DFT results

Q: What does HSE06 hybrid DFT give for LaAlN2 [P3121]?
A: The calculated smallest valence-to-conduction band separation at the same k-point is 3.96 eV, the calculated band gap including spin-orbit coupling is 3.63 eV, the D_calc is 5.55 g cm⁻³ and the formation energy ΔE_cp relative to the most competing phases is -7 meV per atom.

Task: estimate the HSE06 hybrid DFT result for α-Ga4GeO8.
Answer: calculated smallest valence-to-conduction band separation at the same k-point 4.27 eV and calculated band gap including spin-orbit coupling 4.25 eV

Q: What does HSE06 hybrid DFT give for GeSi8As7 [P2/m]?
A: The calculated smallest valence-to-conduction band separation at the same k-point is 1.35 eV.

Task: estimate the HSE06 hybrid DFT result for SrBiGaTiO6 [Pm].
Answer: calculated smallest valence-to-conduction band separation at the same k-point 4.54 eV

Task: estimate the HSE06 hybrid DFT result for LiNdO2 [P2_1/c] (remark: 4f levels left out).
Answer: calculated smallest valence-to-conduction band separation at the same k-point 5.33 eV

Q: What does HSE06 hybrid DFT give for B1 aluminum nitride?
A: The calculated smallest valence-to-conduction band separation at the same k-point is 7.26 eV.
In the lab, AlN (F-43m) shows a smallest direct gap of 5.93 eV (film, spectroscopic ellipsometry).

Task: estimate the HSE06 hybrid DFT result for Ti3SnO8 [P-4m2].
Answer: calculated smallest valence-to-conduction band separation at the same k-point 3.91 eV, D_calc 4.54 g cm⁻³ and formation energy ΔE_cp relative to the most competing phases 39 meV per atom

Q: What does HSE06 hybrid DFT give for ScGeSbTe4 [Pnma]?
A: The calculated smallest valence-to-conduction band separation at the same k-point is 0.53 eV.

Q: What does r2SCAN meta-GGA give for BeHfN2 [R-3m]?
A: The calculated smallest valence-to-conduction band separation at the same k-point is 3.01 eV and the calculated band gap including spin-orbit coupling is 2.09 eV.

Task: estimate the HSE06 hybrid DFT result for PtGeTe [Pca21].
Answer: calculated smallest valence-to-conduction band separation at the same k-point 0.81 eV

Task: estimate the HSE06 hybrid DFT result for AlTeI [Pbca].
Answer: calculated smallest valence-to-conduction band separation at the same k-point 3.74 eV, D_calc 3.75 g cm⁻³ and formation energy ΔE_cp relative to the most competing phases -17 meV per atom

Task: estimate the HSE06 hybrid DFT result for Mg3WN4 [Pmn2_1].
Answer: calculated smallest valence-to-conduction band separation at the same k-point 4.98 eV and calculated band gap including spin-orbit coupling 4.81 eV

Task: estimate the HSE06 hybrid DFT result for Mg2Ga2O5 [C2/m].
Answer: calculated smallest valence-to-conduction band separation at the same k-point 4.02 eV and calculated band gap including spin-orbit coupling 4.02 eV

Q: What does HSE06 hybrid DFT give for NaSmW2O8 [I-4] (remark: 4f levels left out)?
A: The calculated smallest valence-to-conduction band separation at the same k-point is 5.56 eV and the calculated band gap including spin-orbit coupling is 5.44 eV.

Task: estimate the r2SCAN+rVV10 result for NaSbTeO6 [P4_2nm].
Answer: calculated smallest valence-to-conduction band separation at the same k-point 1.29 eV

Q: What does HSE06 hybrid DFT give for CaPt3O6 [Immm]?
A: The calculated smallest valence-to-conduction band separation at the same k-point is 1.32 eV.

Task: estimate the HSE06 hybrid DFT result for Na3Li8Er3O10 [C2/c] (remark: 4f levels left out).
Answer: calculated smallest valence-to-conduction band separation at the same k-point 6.41 eV

Q: What does HSE06 hybrid DFT give for cubic STO [Pm-3m]?
A: The calculated smallest valence-to-conduction band separation at the same k-point is 3.71 eV.
Experiment gives it a smallest direct gap of 3.77 eV (cubic perovskite, single crystal, 300 K, spectroscopic ellipsometry).

Q: What does HSE06 hybrid DFT give for BaCO3 [R3m]?
A: The calculated smallest valence-to-conduction band separation at the same k-point is 6.44 eV, the calculated band gap including spin-orbit coupling is 6.29 eV, the D_calc is 4.29 g cm⁻³ and the formation energy ΔE_cp relative to the most competing phases is 23 meV per atom.
When BaCO3 (witherite, Pnma) is measured, the density is 4.29 g/cm³ (specific gravity).

Q: What does HSE06 hybrid DFT give for Na2CaNb4O8 [Cmce]?
A: The calculated smallest valence-to-conduction band separation at the same k-point is 2.26 eV, the D_calc is 5.60 g cm⁻³ and the formation energy ΔE_cp relative to the most competing phases is 29 meV per atom.

Q: What does HSE06 hybrid DFT give for ZnMnSnN3 [C222]?
A: The calculated smallest valence-to-conduction band separation at the same k-point is 1.77 eV.

Q: What does HSEsol give for ZrSnO4 [Cmmm]?
A: The calculated smallest valence-to-conduction band separation at the same k-point is 4.00 eV, the D_calc is 6.22 g cm⁻³ and the formation energy ΔE_cp relative to the most competing phases is 48 meV per atom.

Q: What does HSE06 hybrid DFT give for Ca3LaHfTa3O14 [R-3m]?
A: The calculated smallest valence-to-conduction band separation at the same k-point is 4.33 eV, the D_calc is 6.86 g cm⁻³ and the formation energy ΔE_cp relative to the most competing phases is -6 meV per atom.

Task: estimate the HSE06 hybrid DFT result for CaHf2O5 [P2_1/c].
Answer: calculated smallest valence-to-conduction band separation at the same k-point 5.40 eV, calculated band gap including spin-orbit coupling 5.36 eV, D_calc 8.95 g cm⁻³ and formation energy ΔE_cp relative to the most competing phases 66 meV per atom

Task: estimate the HSE06 hybrid DFT result for SnSbTe [P3m1].
Answer: calculated smallest valence-to-conduction band separation at the same k-point 0.50 eV

Q: What does HSE06 hybrid DFT give for ZnSc2S4 [Fd-3m]?
A: The calculated smallest valence-to-conduction band separation at the same k-point is 1.57 eV.
When it is measured, the band gap is 2.07 eV (powder, diffuse reflectance).

Q: What does HSE06 hybrid DFT give for Ba2BiIrO6 [C2/m]?
A: The calculated smallest valence-to-conduction band separation at the same k-point is 1.20 eV.

Task: estimate the HSE06 hybrid DFT result for NiInCr4S8 [F-43m].
Answer: calculated smallest valence-to-conduction band separation at the same k-point 1.54 eV and calculated band gap including spin-orbit coupling 1.53 eV

Q: What does HSE06 hybrid DFT give for Li4Al3Te6I [R3]?
A: The calculated smallest valence-to-conduction band separation at the same k-point is 3.47 eV.

Q: What does HSEsol give for MgBe2O3 [Imm2]?
A: The calculated smallest valence-to-conduction band separation at the same k-point is 6.87 eV, the D_calc is 3.08 g cm⁻³ and the formation energy ΔE_cp relative to the most competing phases is 138 meV per atom.

Task: estimate the HSE06 hybrid DFT result for Zn2InGaAs2S2 [Pm].
Answer: calculated smallest valence-to-conduction band separation at the same k-point 1.37 eV

Q: What does HSE06 hybrid DFT give for C-type lutetia?
A: The calculated smallest valence-to-conduction band separation at the same k-point is 5.36 eV.
In the lab, it shows a band gap of 5.79 eV (optical spectra).